Computed values

| compound | space group | system | functional | remark | result | observed |
|---|---|---|---|---|---|---|
| Sc2GaAlO6 | P-6m2 | -3.6% biaxial strain in the (0001) plane | r2SCAN meta-GGA | - | electron effective mass m* 0.61 mₑ | - |
| PbCdSe2 | R3m | at 2 GPa | DFT (PBEsol) | - | mean atomic volume 31.3 A^3/atom | - |
| HfSnS2Se2 | P2/m | +1.5% biaxial strain in the (100) plane | PET-OMat-S+D3(BJ) (machine-learned potential) | without LO-TO splitting | highest phonon wavenumber at q = 0 (without LO–TO splitting) 295 cm⁻¹ | - |
| epsilon-Au3In | - | +0.8% uniaxial strain along [100] | DFT (PBEsol) | - | mean atomic volume 17.9 A^3/atom | unstrained Au3In (Pmmn): volume = 17.98 Å³/atom (diffraction) |
| monoclinic SrHfNi4Si4 | C2/m | +1.5% biaxial strain in the (010) plane | DFT (PBEsol) | - | mean atomic volume 14.7 A^3/atom | - |
| monoclinic lead(II) selenate | C2/c | - | HSE06@PBE | - | calculated electronic band gap 4.67 eV | PbSeO4 (P21/c): band gap = 4.3 eV (powder, diffuse reflectance) |
| tetragonal AuCu2AsSe4 | P-42m | - | PW91 | - | mean atomic volume 24.0 A^3/atom | - |
| rhombohedral Bi | R-3m | +3% uniaxial strain along [1-100] | DFT (PBEsol) | doubtful: the cells may differ in a second way, such as a distortion that only some of them made, so their differences needn't come from the stated change | average lateral strain -1.712 % | - |
| tetragonal ordered ReW0.5Mo0.5O6 | P4mm | +1.6% biaxial strain in the (001) plane, other dimensions held | CHGNet 0.3.0 (machine-learned potential) | - | strain energy per atom 11.06 meV per atom; average in-plane normal stress (+ tensile, − compressive) 7.722 GPa | - |
| rock-salt TiN | Fm-3m | +3% uniaxial strain along [001] | DFT (PBEsol) | - | mean atomic volume 9.5 A^3/atom | unstrained TiN (Fm-3m): volume = 9.49 Å³/atom (diffraction) |
| trigonal Zn4S3O | P3m1 | +2% biaxial strain in the (0001) plane | DFT (PBEsol) | - | calculated electronic band gap 0.93 eV | - |
| monoclinic ordered In0.75Ga0.25As0.25Sb0.75 | Cm | - | PET-OMat-S (machine-learned potential) | - | formation enthalpy -0.14 eV/atom | - |
| rhombohedral ScInGaAlS6 | R3 | - | MS2 | - | calculated electronic band gap 1.98 eV | - |
| tetragonal ordered Sn0.25Ge0.75 | P-4m2 | - | DFT (PBE) | - | min. optical phonon freq. at Γ (imag. as negative) 59.53 cm⁻¹ | - |
| ordered Mo0.5W0.5S2 | - | 2D slab | GFN1-xTB (tight binding) | - | calculated electronic band gap 1.69 eV | - |
| tetragonal BaPbSn2O6 | I-42m | +3% biaxial strain in the (001) plane | DFT (PBE) | - | strain energy per atom 17.24 meV per atom; average in-plane normal stress (+ tensile, − compressive) 6.379 GPa | - |
| monoclinic TaNbO5 | P2_1/m | - | DFT (PBE) | - | mean atomic volume 14.2 A^3/atom | - |
| trigonal CaCdZnS3 | P3m1 | +1% biaxial strain in the (0001) plane | vdW-DF-C09 | - | mean atomic volume 25.1 A^3/atom | - |
| tetragonal ZrSiN2 | P4/mmm | - | DFT (PBE) | - | near-Fermi-level density of states (DOS, window half-width ≈ 0.2 eV) 0.414 states/eV per atom; average electron speed at the Fermi level 7.125 10⁵ m/s | - |
| Sr2MnFeO6 | P4/mmm | - | DFT (PBEsol) | - | formation enthalpy -2.22 eV/atom | - |
| trigonal NiAuCu2In2 | P3m1 | - | SevenNet-0 (machine-learned potential) | - | formation enthalpy -0.04 eV/atom | - |
| rhombohedral AgGaSSe | R3m | on the lattice of InGaSSe | optB88-vdW | - | near-Fermi-level density of states (DOS, window half-width ≈ 0.2 eV) 0.925 states/eV per atom; average electron speed at the Fermi level 2.999 10⁵ m/s | - |
| rhombohedral PbSnSeTe | R3m | - | DFT (PBE) | - | min. optical phonon freq. at Γ (imag. as negative) -25.82 cm⁻¹ | - |
| tetragonal SnSi2Ge3 | I-4m2 | +0.75% biaxial strain in the (001) plane | PET-OMat-S (machine-learned potential) | - | min. optical phonon freq. at Γ (imag. as negative) 62.40 cm⁻¹ | - |
| trigonal Ga2AlN3 | P3m1 | P3m1 order with 17% unlike pairs | DFT (PBEsol) | - | formation enthalpy -0.90 eV/atom | - |
| GeSbSe | Pnna | +0.75% biaxial strain in the (001) plane | PBE+D3(BJ) | - | maximum first-shell Se–neighbour separation r_max 2.411 Å; ε_zz (z normal to the (001) plane) -0.908 % | - |
| Ta2W3Ge2Si8 | Fmm2 | +2% biaxial strain in the (001) plane | DFT (PBEsol) | - | near-Fermi-level density of states (DOS, window half-width ≈ 0.4 eV) 0.257 states/eV per atom; strain energy per atom 15.40 meV per atom; average in-plane normal stress (+ tensile, − compressive) 8.488 GPa | - |
| monoclinic In2Cu3Sn2 | C2/m | - | AM05 | doubtful | mean atomic volume 18.9 A^3/atom | - |
| HgS | P63mc | - | Stillinger-Weber (force field) | - | mean atomic volume 25.1 A^3/atom | HgS (F-43m): volume = 25.05 Å³/atom (diffraction) |
| orthorhombic AgCuNiSn | Pmm2 | - | DFT (PBEsol) | - | formation enthalpy -0.04 eV/atom | - |
| trigonal ordered Cd0.25Hg0.25Zn0.5S | P3m1 | -2% biaxial strain in the (0001) plane | MACE-MPA-0 (machine-learned potential) | - | mean atomic volume 22.7 A^3/atom | - |
| CdNi2Cl6 | - | 2D slab | SCAN | - | E_vac − E_CBM 4.71 eV | - |